ZrMo$_5$ (Cmmm, no. 65)
functional: HSE
calculated band gap: 0.00 eV

Sr2Ir3Cu (R-3m)
functional: GGA-PBEsol
formation energy: -0.17 eV/atom

TiNbSnC (P6$_3$mc, no. 186)
functional: r2SCAN+SOC
volume: 15.3 Å³/atom

CaSnN2 (I-42d)
functional: GGA-PBEsol
electron effective mass: 0.24 m_e

SrAg$_2$Y (Fm$\bar{3}$m, no. 225)
functional: WC
density of states within about 0.2 eV of the Fermi level: 0.745 states/eV per atom
mean Fermi velocity: 5.263 10⁵ m/s

BiTe$_2$ (C2/m, no. 12)
functional: r²SCAN
density: 6.990 g/cm³
mean distance to the nearest neighbour: 2.856 Å
lattice constant a: 16.21 Å
lattice constant b: 4.503 Å
lattice constant c: 6.279 Å
β of the conventional cell: 105.8 °

L12 VPt$_3$, uniaxially strained by -1.5% along [001]
functional: r2SCAN+rVV10
volume: 14.7 Å³/atom
measured: unstrained VPt3 (Pm-3m): volume 14.49 Å³/atom (diffraction)

CaAg2SiSTe3 (Cm)
functional: r²SCAN
remark: without LO-TO splitting
highest zone-center phonon: 478 cm-1

CaNbB$_4$ (P6/mmm, no. 191)
functional: r²SCAN
lattice constant a: 3.109 Å
lattice constant c: 7.490 Å
density: 4.668 g/cm³
mean distance to the nearest neighbour: 2.062 Å

La$_3$MnSb (P4mm, no. 99)
functional: GGA-PBEsol
remark: without LO-TO splitting
highest zone-center phonon: 228 cm-1

La$_3$In$_2$Al (P$\bar{3}$m1, no. 164)
functional: GGA-PBEsol
elastic constant C33: 113.3 GPa
elastic constant C44: 21.14 GPa
Drude plasma energy (mean over directions): 3.069 eV
Drude plasma energy (in the basal plane): 3.062 eV
Drude plasma energy (along c): 3.083 eV
resistivity times mean free path, ρλ (mean over directions): 31.32 10⁻¹⁶ Ω m²

VS$_2$ (R3m, no. 160)
functional: r2SCAN+D3(BJ)
magnetic moment: 0.32 μB/atom

Mg$_2$In$_2$O$_5$ (R3m, no. 160), uniaxially strained by +3% along [0001]
functional: GGA-PBEsol
lowest optical phonon at the zone centre (negative if imaginary): 61.54 cm⁻¹
mean electronic relative permittivity: 4.107
long-wavelength refractive index (mean over directions): 2.027
birefringence (extraordinary less ordinary index): -0.048

Mo$_3$Rh$_2$Co (P$\bar{6}$m2, no. 187)
functional: PBEsol+DMFT
largest lasting moment of a d shell in the paramagnet: 0.396 μB
largest instantaneous moment of a d shell: 1.782 μB
mass enhancement of the quasiparticles: 1.355

KLiZnTe$_2$ (I$\bar{4}$m2, no. 119)
functional: N12-SX
volume: 28.4 Å³/atom

AgNCS (P2$_1$/m, no. 11)
functional: DFT-LDA
remark: doubtful: it relaxed to a cell whose proportions differ from the given one's by over 8%
highest zone-centre vibration of the computed cell: 2066 cm⁻¹

CaSnS$_3$ (Pnma, no. 62)
functional: vdW-DF2
formation energy: -1.15 eV/atom

CrGa$_2$ (P6/mmm, no. 191)
functional: GGA-PBEsol
formation energy: 0.19 eV/atom

LaPdZn$_2$Al (Imm2, no. 44)
functional: AM05
density of states within about 0.2 eV of the Fermi level: 0.709 states/eV per atom

Co$_3$Ga$_2$Ge (Cmmm, no. 65)
functional: DFT-LDA
formation energy: -0.23 eV/atom

Ba$_2$Pt$_3$ (R$\bar{3}$m, no. 166)
functional: DFT-LDA
volume: 26.5 Å³/atom

PbZrP$_2$O$_8$ (P$\bar{3}$m1, no. 164)
functional: HSE06+BSE
binding energy of the lowest direct exciton: 0.935 eV
energy of the lowest bright exciton: 4.989 eV
refractive index at 589 nm with excitons: 1.956

VW2N3 (P-62c)
functional: r²SCAN
formation energy: -0.66 eV/atom

NaCl-type CdS, uniaxially strained by +1% along [111]
functional: DFT-LDA
calculated band gap: 0.00 eV
measured: unstrained CdS (hexagonal (greenockite)): band gap 2.42 eV (direct)